Calculated properties

cubic strontium monoxide (SrO) [F$\bar{4}$3m, No. 216], on the lattice of BaO; HSE06+BSE; binding energy of the lowest direct exciton: 0.698 eV; energy of the lowest bright exciton: 3.075 eV; refractive index at 589 nm with excitons: 2.092 [experiment: unstrained SrO (Fm-3m): refractive index = 1.87 (average index)]
tetragonal BaSrW$_2$O$_8$ [I$\bar{4}$, No. 82]; HSE06+BSE; binding energy of the lowest direct exciton: 1.974 eV; energy of the lowest bright exciton: 4.521 eV; refractive index at 589 nm with excitons: 1.942
trigonal zirconium tungstate (ZrW$_2$O$_8$) [P$\bar{3}$m1, No. 164]; HSE06+BSE; binding energy of the lowest direct exciton: 1.156 eV; energy of the lowest bright exciton: 4.080 eV; refractive index at 589 nm with excitons: 2.028
orthorhombic RbCN [Pmmn, No. 59], on the lattice of KCN; HSE06+BSE; binding energy of the lowest direct exciton: 3.058 eV; energy of the lowest bright exciton: 3.897 eV; refractive index at 589 nm with excitons: 1.611
rhombohedral KInCl$_3$ [R3, No. 146]; G0W0+BSE; binding energy of the lowest direct exciton: 0.814 eV; energy of the lowest bright exciton: 4.011 eV; refractive index at 589 nm with excitons: 1.842
monoclinic lutetium orthotantalate (LuTaO$_4$) [P2/c, No. 13], +2.4% uniaxial strain along [010]; HSE06+BSE (remark: doubtful); binding energy of the lowest direct exciton: 1.047 eV; energy of the lowest bright exciton: 5.230 eV; refractive index at 589 nm with excitons: 2.174
monoclinic barium divanadate (Ba$_2$V$_2$O$_7$) [C2/m, No. 12]; HSE06+BSE; binding energy of the lowest direct exciton: 2.070 eV; energy of the lowest bright exciton: 3.379 eV; refractive index at 589 nm with excitons: 1.942
α-quartz silicon(IV) oxide [P3$_2$21, No. 154]; HSE06+BSE; binding energy of the lowest direct exciton: 1.289 eV; refractive index at 589 nm with excitons: 1.577 [experiment: exciton binding energy = 0.6 eV (α-quartz, single crystal, approximate, absorption edge minus first exciton peak), refractive index = 1.5442 (α-quartz, at 589.2 nm)]
rhombohedral CaAl$_2$B$_2$O$_7$ [R32, No. 155]; HSE06+BSE; binding energy of the lowest direct exciton: 1.196 eV; energy of the lowest bright exciton: 5.330 eV; refractive index at 589 nm with excitons: 1.641
cubic yttrium oxide fluoride [F$\bar{4}$3m, No. 216]; HSE06+BSE; binding energy of the lowest direct exciton: 1.232 eV; energy of the lowest bright exciton: 6.386 eV; refractive index at 589 nm with excitons: 1.960 [experiment: YOF (orthorhombic): refractive index = 1.76 (at 589 nm)]
hexagonal K$_2$HfH$_6$ [P$\bar{6}$2m, No. 189], +1.5% biaxial strain in the (0001) plane; HSE06+BSE; binding energy of the lowest direct exciton: 1.086 eV; energy of the lowest bright exciton: 4.143 eV; refractive index at 589 nm with excitons: 2.157
alpha-dilithium oxide, +0.8% uniaxial strain along [110]; HSE06+BSE; binding energy of the lowest direct exciton: 0.970 eV; energy of the lowest bright exciton: 6.105 eV; refractive index at 589 nm with excitons: 1.834 [experiment: unstrained Li2O (Fm-3m): refractive index = 1.644 (at 589 nm, handbook value)]
orthorhombic barium fluorozirconate (BaZrF$_6$) [Cmme, No. 67], +1.5% biaxial strain in the (001) plane; G0W0+BSE; binding energy of the lowest direct exciton: 2.420 eV; energy of the lowest bright exciton: 9.092 eV; refractive index at 589 nm with excitons: 1.542
cubic silver tetracyanoborate (AgBC$_4$N$_4$) [P$\bar{4}$3m, No. 215], -1% uniaxial strain along [001]; HSE06+BSE; binding energy of the lowest direct exciton: 1.853 eV; energy of the lowest bright exciton: 4.312 eV; refractive index at 589 nm with excitons: 1.680
tetragonal RbCsMgBrCl$_3$ [I4mm, No. 107]; HSE06+BSE; binding energy of the lowest direct exciton: 0.915 eV; energy of the lowest bright exciton: 4.947 eV; refractive index at 589 nm with excitons: 1.814
Sc2Se2O6ClF [Pm]; HSE06+BSE; binding energy of the lowest direct exciton: 1.414 eV; energy of the lowest bright exciton: 4.274 eV; refractive index at 589 nm with excitons: 1.987
Sr2MgMoO6 [Fm-3m]; HSE06+BSE; binding energy of the lowest direct exciton: 1.170 eV
thortveitite-type scandium pyrosilicate; HSE06+BSE; binding energy of the lowest direct exciton: 1.147 eV; energy of the lowest bright exciton: 5.855 eV; refractive index at 589 nm with excitons: 1.869 [experiment: refractive index = 1.756 (thortveitite, single crystal, at 589 nm, least principal value)]
monoclinic Sc$_2$Hf$_2$O$_7$ [C2/m, No. 12]; HSE06+BSE; binding energy of the lowest direct exciton: 0.973 eV; energy of the lowest bright exciton: 5.517 eV; refractive index at 589 nm with excitons: 2.043
trigonal magnesium orthogermanate (Mg$_2$GeO$_4$) [P$\bar{3}$m1, No. 164]; HSE06+BSE; binding energy of the lowest direct exciton: 0.695 eV; refractive index at 589 nm with excitons: 1.818 [experiment: Mg2GeO4 (spinel, Fd-3m): refractive index = 1.768 (at 589 nm)]
tetragonal HfTiSi$_2$O$_8$ [I$\bar{4}$m2, No. 119]; G0W0+BSE; binding energy of the lowest direct exciton: 0.645 eV; energy of the lowest bright exciton: 4.614 eV; refractive index at 589 nm with excitons: 2.100
rhombohedral CsAcSeTe [R3m, No. 160]; HSE06+BSE; binding energy of the lowest direct exciton: 0.392 eV; energy of the lowest bright exciton: 2.634 eV; refractive index at 589 nm with excitons: 2.679
monoclinic Freon 31 (CH$_2$ClF) [P2$_1$, No. 4], at 4 GPa; HSE06+BSE; binding energy of the lowest direct exciton: 2.699 eV; energy of the lowest bright exciton: 6.131 eV; refractive index at 589 nm with excitons: 1.714
cubic calcium difluoride; HSE06+BSE; binding energy of the lowest direct exciton: 1.412 eV; energy of the lowest bright exciton: 8.284 eV; refractive index at 589 nm with excitons: 1.577 [experiment: exciton binding energy = 1 eV (single crystal, from exciton peak to conduction band bottom, spectra accuracy about 0.6 eV, X-ray emission/quantum yield spectra), refractive index = 1.4 (average value)]
monoclinic aluminum orthoniobate (AlNbO$_4$) [P2/c, No. 13], +2% biaxial strain in the (100) plane, other dimensions held; G0W0+BSE; binding energy of the lowest direct exciton: 0.720 eV; energy of the lowest bright exciton: 4.341 eV; refractive index at 589 nm with excitons: 2.280
orthorhombic lithium metastannate (Li$_2$SnO$_3$) [Cmmm, No. 65], -1.2% uniaxial strain along [100]; HSE06+BSE; binding energy of the lowest direct exciton: 0.517 eV; energy of the lowest bright exciton: 4.075 eV; refractive index at 589 nm with excitons: 1.889
tetragonal Rb$_2$TaSBr$_5$ [I4mm, No. 107], on the lattice of Cs2TaSBr5; HSE06+BSE; binding energy of the lowest direct exciton: 1.555 eV
rhombohedral Ca$_2$HgO$_3$ [R$\bar{3}$m, No. 166]; HSE06+BSE; binding energy of the lowest direct exciton: 1.146 eV; energy of the lowest bright exciton: 3.196 eV; refractive index at 589 nm with excitons: 2.122
triclinic Na$_3$LiH$_4$Se$_4$ [P1, No. 1]; HSE06+BSE; binding energy of the lowest direct exciton: 0.817 eV; energy of the lowest bright exciton: 2.914 eV; refractive index at 589 nm with excitons: 2.058
monoclinic sodium dititanate (Na$_2$Ti$_2$O$_5$) [C2/m, No. 12]; HSE06+BSE; binding energy of the lowest direct exciton: 1.523 eV; energy of the lowest bright exciton: 3.877 eV; refractive index at 589 nm with excitons: 1.956
rhombohedral Mg$_2$LuNbO$_6$ [R3, No. 146]; HSE06+BSE (remark: doubtful); binding energy of the lowest direct exciton: 1.095 eV; energy of the lowest bright exciton: 4.384 eV; refractive index at 589 nm with excitons: 2.139
tetragonal Sr$_2$ScTaO$_6$ [I4/m, No. 87]; HSE06+BSE; binding energy of the lowest direct exciton: 0.713 eV; refractive index at 589 nm with excitons: 2.123